LDA predicts that monoclinic Ta₄Pd₃Au (space group Pm) (ε_biax = +1% in the (100) plane) has a D(E) averaged from about 0.2 eV below to about 0.2 eV above EF of 0.676 states/eV per atom.

BLYP predicts that MnCo2Ge (space group Fm-3m) (-1.6% biaxial strain in the (001) plane) has a D(E) averaged from about 0.2 eV below to about 0.2 eV above EF of 0.355 states/eV per atom, a mean Fermi speed of 4.821 10⁵ m/s, a spin polarization P close to the Fermi level of 82.80 %, a maximum spin magnetic moment on a single atom of 3.021 Bohr magnetons, a strain energy per atom of 3.720 meV atom⁻¹ and a half-trace of the in-plane stress tensor (compression negative) of -3.150 GPa. As measured, unstrained MnCo2Ge (Fm-3m) has an ordered moment of 3.25 μB (for Mn, XMCD).

PBEsol predicts that tetragonal RuPtNi₂Ge₂ (space group P4mm) has a D(E) averaged from about 0.2 eV below to about 0.2 eV above EF of 0.894 states/eV per atom, a spin polarization P close to the Fermi level of -4.27 % and a maximum spin magnetic moment on a single atom of 0.185 Bohr magnetons.

WC gives tetragonal Sr₂Zn₃Cd₅ (space group P4̄m2) a D(E) averaged from about 0.2 eV below to about 0.2 eV above EF of 0.545 states/eV per atom.

PBEsol gives Cs3PbSb3 (space group Cm) a D(E) averaged from about 0.2 eV below to about 0.2 eV above EF of 0.131 states/eV per atom.

PBEsol gives monoclinic Co₃PdNi₄ (space group C2/m) a D(E) averaged from about 0.2 eV below to about 0.2 eV above EF of 1.131 states/eV per atom, a spin polarization P close to the Fermi level of -72.08 % and a maximum spin magnetic moment on a single atom of 1.724 Bohr magnetons.

PBEsol predicts that rhombohedral Li₆Si (space group R3̄m) has a D(E) averaged from about 0.2 eV below to about 0.2 eV above EF of 0.287 states/eV per atom.

SCAN predicts that TaN (space group P-62m) (+2.4% shear strain between [1-100] and [11-20]) has a D(E) averaged from about 0.2 eV below to about 0.2 eV above EF of 0.092 states/eV per atom.

HSE12 predicts that PtP (space group R-3m) (-4.5% biaxial strain in the (0001) plane) has a D(E) averaged from about 0.2 eV below to about 0.2 eV above EF of 0.361 states/eV per atom and a mean Fermi speed of 8.606 10⁵ m/s.

HSE06 gives orthorhombic Ni₂PtAl₃ (space group Cmmm) (keeping the Ru₂PtAl₃ lattice) a D(E) averaged from about 0.2 eV below to about 0.2 eV above EF of 0.312 states/eV per atom.

PBEsol gives tetragonal YFeGa (space group P4/nmm) a D(E) averaged from about 0.2 eV below to about 0.2 eV above EF of 0.805 states/eV per atom.

r2SCAN predicts that tetragonal CrMnPt₆ (space group P4/mmm) (ε_biax = +2% in the (110) plane) has a D(E) averaged from about 0.2 eV below to about 0.2 eV above EF of 1.112 states/eV per atom, a spin polarization P close to the Fermi level of 40.29 %, a maximum spin magnetic moment on a single atom of 4.110 Bohr magnetons and a half-trace of the in-plane stress tensor (compression negative) of 7.317 GPa.

WC gives Rh3Zn2As (space group P-3m1) (on the lattice of Rh3Zn2Sb) a D(E) averaged from about 0.2 eV below to about 0.2 eV above EF of 0.383 states/eV per atom.

HSE06 predicts that CsCl-type TiPd (at 5 gigapascals) has a D(E) averaged from about 0.2 eV below to about 0.2 eV above EF of 0.876 states/eV per atom and a mean Fermi speed of 5.473 10⁵ m/s.

MVS gives rhombohedral Ga₃AlNSb₃ (space group R3m) a D(E) averaged from about 0.2 eV below to about 0.2 eV above EF of 0.098 states/eV per atom.

PBEsol gives Ir3B2 (space group Imma) (-0.5% uniaxial strain along [001]) a D(E) averaged from about 0.2 eV below to about 0.2 eV above EF of 0.356 states/eV per atom, a strain energy per atom of 0.453 meV atom⁻¹ and a uniaxial tensile stress (negative in compression) of -2.285 GPa.

HSE06 predicts that hexagonal TiAuAl (space group P6₃/mmc) (ε_biax = -1.5% in the (101̄0) plane) has a D(E) averaged from about 0.2 eV below to about 0.2 eV above EF of 0.604 states/eV per atom, a strain energy per atom of 6.118 meV atom⁻¹ and a half-trace of the in-plane stress tensor (compression negative) of -3.951 GPa.

MS-B86bl gives rhombohedral In₂B₂N₃P (space group R3m) (remark: doubtful: the average over energy may be far from the value at the Fermi level itself, and can even change the other way) a D(E) averaged from about 0.2 eV below to about 0.2 eV above EF of 0.218 states/eV per atom.

LDA gives tetragonal Co₄Ru₅ (space group I4/mmm) a D(E) averaged from about 0.2 eV below to about 0.2 eV above EF of 1.233 states/eV per atom.

LDA predicts that Ti6ZnGa (space group Pm-3) (+1.5% biaxial strain in the (001) plane) has a D(E) averaged from about 0.2 eV below to about 0.2 eV above EF of 0.896 states/eV per atom.

PBEsol gives tetragonal Mg₄Pd₃In (space group P4/mmm) (ε_[001] = -2.4%, uniaxial) a D(E) averaged from about 0.2 eV below to about 0.2 eV above EF of 0.338 states/eV per atom, a strain energy per atom of 0.856 meV atom⁻¹ and a uniaxial tensile stress (negative in compression) of -0.814 GPa.

mBEEF gives tetragonal PrMnTiSn₂ (space group I4̄m2) (remark: doubtful) a D(E) averaged from about 0.2 eV below to about 0.2 eV above EF of 0.958 states/eV per atom, a spin polarization P close to the Fermi level of 10.24 % and a maximum spin magnetic moment on a single atom of 3.643 Bohr magnetons.

r2SCAN predicts that Ta5Pd2 (space group I4/mmm) (+3.6% uniaxial strain along [100], other dimensions held) has a D(E) averaged from about 0.2 eV below to about 0.2 eV above EF of 0.856 states/eV per atom and a uniaxial tensile stress (negative in compression) of 9.147 GPa.

rVV10 predicts that trigonal VTe₂ (space group P3̄m1) has a D(E) averaged from about 0.2 eV below to about 0.2 eV above EF of 0.879 states/eV per atom, a mean Fermi speed of 1.855 10⁵ m/s, a spin polarization P close to the Fermi level of 74.26 % and a maximum spin magnetic moment on a single atom of 1.356 Bohr magnetons.